thortveitite-type In2Ge2O7 [C2/m], Y substituting for In, 1 in 6 | r2SCAN | unit-cell parameter a 6.756 Å | lattice parameter b 8.816 Å | c-axis lattice parameter 4.915 Å | average distance from the dopant site to its 6 nearest neighbors 2.313 Å | relative change in volume per atom 0.440 %
SnGe4C [Cm, No. 8], In_Ge defect (next to 1 C), 4.17% In | r2SCAN | unit-cell parameter a 12.94 Å | lattice parameter b 3.790 Å | c-axis lattice parameter 5.554 Å | mean shortest interatomic distance from the doping site 2.184 Å | relative change in volume per atom 1.113 %
ScZr4TiSi4 [P4/m, No. 83], Ga_Si defect, 1 in 16 | r2SCAN | unit-cell parameter a 6.986 Å | c-axis lattice parameter 3.753 Å | average distance from the dopant site to its 9 nearest neighbors 2.775 Å | relative change in volume per atom 0.374 %
layered LiNbO2, Co_Nb defect, 1 in 8 | r2SCAN | unit-cell parameter a 2.896 Å | c-axis lattice parameter 10.39 Å | average distance from the dopant site to its 6 nearest neighbors 2.135 Å | relative change in volume per atom -0.940 %
B4C [Cm, No. 8] | r2SCAN | unit-cell parameter a 8.753 Å | lattice parameter b 5.595 Å | c-axis lattice parameter 5.045 Å
LaY4Au5, (110) film, about 10 Å thick | PBEsol | unit-cell parameter a 5.053 Å | lattice parameter b 18.00 Å | mean nearest-neighbour (NN) spacing 2.939 Å | out-of-plane distance between the outermost atoms 7.802 Å
Ag2TeO3 [P21/c, No. 14] | r2SCAN | unit-cell parameter a 4.913 Å | lattice parameter b 10.38 Å | c-axis lattice parameter 7.168 Å | density 7.125 g/cm³ | mean nearest-neighbour (NN) spacing 2.046 Å | ∠(a, c) of the conventional cell 93.68 degrees [experiment: a = 4.917, b = 10.547, c = 7.004 Å (crystal structure determination, on the paper's own axes)]
MnFe5Al6 [Cmmm], Zn substituting for Al (next to 6 Al, 6 Fe and 2 Mn), 1 in 18 | PBEsol | unit-cell parameter a 4.030 Å | lattice parameter b 12.13 Å | c-axis lattice parameter 5.740 Å | average distance from the dopant site to its 14 nearest neighbors 2.642 Å | relative change in volume per atom 0.072 %
ordered AlAs0.8Sb0.2 [Imm2, No. 44] | r2SCAN | unit-cell parameter a 4.084 Å | lattice parameter b 20.44 Å | c-axis lattice parameter 5.770 Å
Fe2Pt3Ni [P4/mmm, No. 123] | r2SCAN | unit-cell parameter a 2.718 Å | c-axis lattice parameter 11.08 Å | density 15.32 g/cm³ | mean nearest-neighbour (NN) spacing 2.658 Å | separation of the closest pair of atoms 2.639 Å
monazite-type CaSO4 [P21/c] | HSE06 | unit-cell parameter a 6.386 Å | lattice parameter b 6.929 Å | c-axis lattice parameter 8.119 Å
scheelite-type SrMoO4 [I41/a, No. 88], Co_Mo defect, 12.5% Co | r2SCAN | unit-cell parameter a 5.394 Å | c-axis lattice parameter 12.01 Å | relative change in volume per atom -0.445 %
Co2ZrSi2 [I4/mmm], In substituting for Co, 1 in 10 | r2SCAN | unit-cell parameter a 3.754 Å | c-axis lattice parameter 9.791 Å | average distance from the dopant site to its 4 nearest neighbors 2.477 Å | relative change in volume per atom 3.897 %
Zr5AlSn3 [P63/mcm], B substituting for Al, 1 in 4 | r2SCAN | unit-cell parameter a 8.657 Å | c-axis lattice parameter 5.899 Å | average distance from the dopant site to its 8 nearest neighbors 2.643 Å | relative change in volume per atom -1.163 %
Ti2Ni2Sn [P42/mnm, No. 136] | r2SCAN | unit-cell parameter a 6.766 Å | c-axis lattice parameter 6.413 Å | density 7.507 g/cm³ | mean nearest-neighbour (NN) spacing 2.524 Å | separation of the closest pair of atoms 2.445 Å
LaIrSn [P31m, No. 157], Zn_Sn defect, 1 in 9 | r2SCAN | unit-cell parameter a 7.479 Å | c-axis lattice parameter 4.247 Å | average distance from the dopant site to its 12 nearest neighbors 3.157 Å | relative change in volume per atom -0.803 %